First-principles data

| crystal | space group | method | result | expt. |
|---|---|---|---|---|
| Cs4HfSe4 | P-42_1c, tetragonal | DFT (PBE) | density 4.21 g/cm³; energy above competing phases -22 meV/atom; cohesive energy 3.51 eV/atom | - |
| MnPtY | P6_3/mmc, hexagonal | DFT (r2SCAN) | largest atomic moment 3.79 μB; magnetisation 0.00 T; size of the spin polarisation at Fermi level 0.0 %; lead of parallel spins over the best other order -68 meV per magnetic atom | - |
| AuGaMg | P-62m, hexagonal | DFT (PBE) | formation energy -0.4 eV per atom | - |
| BaBiCuS3 | Cmcm, orthorhombic | r²SCAN+rVV10 | bulk modulus 57 GPa | - |
| F6Hg2OZn2 | Fd-3m, cubic | G0W0 with spin-orbit coupling | calculated band gap 3.1 eV | - |
| Mg2Ni3O6Zn | C2/m, monoclinic | DFT (r2SCAN) | largest atomic moment 1.61 μB; magnetisation 0.21 T; lead of parallel spins over the best other order -122 meV per magnetic atom | - |
| CuF4 | Fdd2, orthorhombic | r²SCAN+rVV10 | density 4.28 g/cm³; cohesive energy 2.74 eV/atom | - |
| GeKS4Y | P2_1, monoclinic | r²SCAN+rVV10 | bulk modulus 29 GPa | - |
| CsKIBr | P3m1 | DFT (PBE) | density 2.54 g/cm³; energy above competing phases 76 meV/atom; cohesive energy 2.66 eV/atom | - |
| ZnV2O6 | C2/m | DFT (PBE) | magnetic moment 0.0 μB per atom | - |
| BC8N | Pc, monoclinic | r²SCAN+rVV10 | density 2.29 g/cm³; energy above competing phases 29 meV/atom; cohesive energy 7.53 eV/atom | - |
| CsCl-type NdTl | - | DFT (r2SCAN) | volume 29 Å³ per atom | volume = 28.49 Å³/atom (diffraction) |
| Be2HO4V | P-3m1, trigonal | r²SCAN+rVV10 | formation energy -2.5 eV per atom | - |
| CrFeO5Tl | Ima2, orthorhombic | r²SCAN+U | volume 17 Å³ per atom | - |
| NaRhGe2O6 | R3 | a learned potential, on a structure that the potential relaxed and DFT didn't | volume by a learned potential, on a structure that it relaxed and DFT didn't 9.93 Å³ per atom; formation energy by a learned potential, on a structure that it relaxed and DFT didn't -1.665 eV per atom; energy above rivals by a learned potential, on a structure that it relaxed and DFT didn't 96 meV per atom | - |
| GeMn3O12Pr4 | P2_1, monoclinic | r²SCAN+U | formation energy -2.9 eV per atom | - |
| NHS2F6 | P1 | r²SCAN+D4 | volume 14 Å³ per atom | - |
| BeB2O4 | Pm | DFT (r2SCAN) | volume 7 Å³ per atom | - |
| FeLiSi | P2_1/m, monoclinic | r²SCAN+rVV10 | formation energy -0.1 eV per atom | - |
| Co2Cs2O5 | P-43m, cubic | r²SCAN+U | density 3.85 g/cm³; energy above competing phases 163 meV/atom | - |
| BC3N3Sr2 | P-1, triclinic | DFT (r2SCAN) | energy above competing phases 417 meV/atom | - |
| B2C6Ca | Fmm2, orthorhombic | hybrid DFT (HSE06) | calculated band gap 1.0 eV | - |
| Li7Rh | P4/mmm, tetragonal | DFT (r2SCAN) | volume 16 Å³ per atom | - |
| AgCl6FeNa2 | P2_1/c, monoclinic | r²SCAN+U+rVV10 | magnetic moment 0.0 μB per atom | - |